Crystal & Symmetry & Functional & Result & experimental value \\
\hline
Nb5C6 & P63/mcm & LDA & mass per unit volume 6.997 g cm⁻³; mean nearest-neighbour distance 2.184 angstrom; unit-cell parameter a 5.441 angstrom; c 9.936 angstrom; mean distance between the carbon site and the 5 closest atoms 2.188 angstrom & - \\
AsCeCrS & P4/nmm & PBEsol & mass per unit volume 6.512 g cm⁻³; mean nearest-neighbour distance 2.614 angstrom; unit-cell parameter a 4.136 angstrom; c 8.916 angstrom; mean distance between the cerium site and the 4 closest atoms 2.713 angstrom & - \\
zinc telluride (ZnTe) & P6₂22 & PBEsol & mass per unit volume 6.371 g cm⁻³; mean nearest-neighbour distance 2.664 angstrom; unit-cell parameter a 4.266 angstrom; c 9.575 angstrom; mean distance between the zinc site and the 4 closest atoms 2.664 angstrom & ZnTe (cubic, F-43m): density 5.51 g/cm³ (298 K) \\
tungsten aluminum nitride (WAl₃N₄) & P2/m & PBE & mass per unit volume 7.228 g cm⁻³; mean nearest-neighbour distance 2.048 angstrom; unit-cell parameter a 5.081 angstrom; unit-cell parameter b 2.824 angstrom; c 5.136 angstrom; lattice angle β of the conventional cell 90.10 ° & - \\
yttrium iron boride (Y₃FeB₇) & Cmcm & PBEsol & mass per unit volume 5.434 g cm⁻³; mean nearest-neighbour distance 2.037 angstrom; unit-cell parameter a 3.379 angstrom; unit-cell parameter b 15.59 angstrom; c 9.238 angstrom; mean distance between the iron site and the 10 closest atoms 2.248 angstrom & a = 3.423, b = 15.859, c = 9.396 Å (diffraction, on the paper's own axes) \\
TiW4 & Fmmm & PBEsol & mass per unit volume 16.57 g cm⁻³; mean nearest-neighbour distance 2.723 angstrom; unit-cell parameter a 3.146 angstrom; unit-cell parameter b 4.478 angstrom; c 22.29 angstrom; mean distance between the titanium site and the 8 closest atoms 2.737 angstrom & - \\
cadmium tin sulfide (CdSnS₂) & P4mm & rev-vdW-DF2 & mass per unit volume 5.017 g cm⁻³; mean nearest-neighbour distance 2.644 angstrom; unit-cell parameter a 5.033 angstrom; c 3.857 angstrom; mean distance between the sulfur site and the 4 closest atoms 2.703 angstrom & - \\
barium silicide (Ba₃Si₂) & P4₃2₁2 & PBEsol & mass per unit volume 4.795 g cm⁻³; mean nearest-neighbour distance 2.986 angstrom; unit-cell parameter a 6.196 angstrom; c 16.89 angstrom; avg. 1NN shell distance (Si site) 2.432 angstrom & - \\